{"compound": "HfSc3N4", "space_group": "Pm-3m", "method": "PBEsol", "cell parameter a [Å]": 4.468, "ρ_calc [g/cm3]": 6.875, "avg. NN distance rNN [Å]": 2.234}
{"compound": "Ta5C6", "space_group": "P63/mcm", "method": "PBEsol", "cell parameter a [Å]": 5.443, "unit-cell edge length c [Å]": 10.02, "ρ_calc [g/cm3]": 12.62, "avg. NN distance rNN [Å]": 2.190}
{"compound": "γ-TeO2", "space_group": "P212121", "system": "-1% biaxial strain in the (100) plane", "lab value": "TeO2 (P212121): a = 4.351, b = 4.898, c = 8.576 Å (diffraction, on the paper's own axes); unstrained TeO2 (paratellurite, P41212): density 6 g/cm³ (293 K)", "method": "PBE", "cell parameter a [Å]": 4.485, "length of lattice vector b [Å]": 5.060, "unit-cell edge length c [Å]": 8.732, "ρ_calc [g/cm3]": 5.349, "avg. NN distance rNN [Å]": 1.900, "minimum first-shell distance around O [Å]": 1.882}
{"compound": "AlGa5Se6", "system": "sheet", "method": "PBE", "cell parameter a [Å]": 6.603, "avg. NN distance rNN [Å]": 2.477, "thickness between the outermost atoms [Å]": 4.848, "minimum first-shell distance around Ga [Å]": 2.480, "maximum first-shell Ga–neighbour separation r_max [Å]": 2.521}
{"compound": "Hf2ZrNbO8", "space_group": "Pmm2", "system": "+1.5% uniaxial strain along [100]", "method": "PBE", "cell parameter a [Å]": 3.649, "length of lattice vector b [Å]": 3.565, "unit-cell edge length c [Å]": 10.40, "ρ_calc [g/cm3]": 8.211, "avg. NN distance rNN [Å]": 2.063, "minimum first-shell distance around Nb [Å]": 2.035}
{"compound": "Lu2Ni21B6", "space_group": "Fm-3m", "lab value": "a = 10.624 Å (298 K)", "method": "PBE", "cell parameter a [Å]": 10.61}
{"compound": "CsTlTiF6", "space_group": "P3m1", "system": "-2% axial strain in the [11-20] direction", "method": "PBEsol", "cell parameter a [Å]": 6.028, "unit-cell edge length c [Å]": 5.162, "ρ_calc [g/cm3]": 5.180, "avg. NN distance rNN [Å]": 2.109, "minimum first-shell distance around Tl [Å]": 2.815, "maximum first-shell Tl–neighbour separation r_max [Å]": 3.077}
{"compound": "C15 HfZn2", "space_group": "Fd-3m", "lab value": "a = 7.32 Å (experimental value quoted from Drašner and Blažina)", "method": "PBE", "cell parameter a [Å]": 7.349, "ρ_calc [g/cm3]": 10.35, "avg. NN distance rNN [Å]": 2.748}
{"compound": "Cs2KNiF5", "space_group": "P4/mbm", "method": "PBE+U", "cell parameter a [Å]": 7.795, "unit-cell edge length c [Å]": 6.760}
{"compound": "ThCr2Si2", "space_group": "I4/mmm", "system": "(001)-plane biaxial strain: +1%", "lab value": "unstrained ThCr2Si2 (ThCr2Si2 type, I4/mmm): a = 4.043, c = 10.577 Å (X-ray diffraction), density 7.53 g/cm³ (X-ray density, X-ray diffraction)", "method": "PBEsol", "cell parameter a [Å]": 4.067, "unit-cell edge length c [Å]": 10.25, "ρ_calc [g/cm3]": 7.682, "avg. NN distance rNN [Å]": 2.571, "minimum first-shell distance around Th [Å]": 3.127, "maximum first-shell Th–neighbour separation r_max [Å]": 3.271}
{"compound": "GeSiO4", "space_group": "Cc", "system": "(001)-plane biaxial strain: -0.8%", "method": "PBE", "cell parameter a [Å]": 5.077, "length of lattice vector b [Å]": 8.809, "unit-cell edge length c [Å]": 8.528, "ρ_calc [g/cm3]": 2.870, "minimum first-shell distance around O [Å]": 1.635, "lattice strain Δd/d0 of the (001) planes [%]": 0.194}
{"compound": "In3Al4P3As4", "space_group": "R3m", "system": "at 3 GPa", "method": "PBEsol", "cell parameter a [Å]": 4.020, "unit-cell edge length c [Å]": 69.14, "ρ_calc [g/cm3]": 4.351, "avg. NN distance rNN [Å]": 2.447, "minimum first-shell distance around Al [Å]": 2.412, "maximum first-shell Al–neighbour separation r_max [Å]": 2.449}
{"compound": "Li2TaNbO6", "space_group": "C2", "method": "PBEsol", "cell parameter a [Å]": 5.039, "length of lattice vector b [Å]": 9.595, "unit-cell edge length c [Å]": 5.045, "ρ_calc [g/cm3]": 5.349, "avg. NN distance rNN [Å]": 1.979, "β (conventional cell) [°]": 102.4}
{"compound": "Cs2AgVO4", "space_group": "Cmc2_1", "method": "PBE+U", "cell parameter a [Å]": 6.271, "length of lattice vector b [Å]": 13.22, "unit-cell edge length c [Å]": 8.497}
{"compound": "ZrTiN2", "space_group": "R-3m", "method": "PBE", "cell parameter a [Å]": 3.137, "unit-cell edge length c [Å]": 30.65, "ρ_calc [g/cm3]": 6.375, "avg. NN distance rNN [Å]": 2.204, "minimum first-shell distance around Zr [Å]": 2.266, "maximum first-shell Zr–neighbour separation r_max [Å]": 2.268}
{"compound": "BAl3As4", "space_group": "Amm2", "method": "PBEsol", "cell parameter a [Å]": 3.846, "length of lattice vector b [Å]": 7.748, "unit-cell edge length c [Å]": 11.01, "ρ_calc [g/cm3]": 3.962, "avg. NN distance rNN [Å]": 2.276, "minimum first-shell distance around B [Å]": 2.143}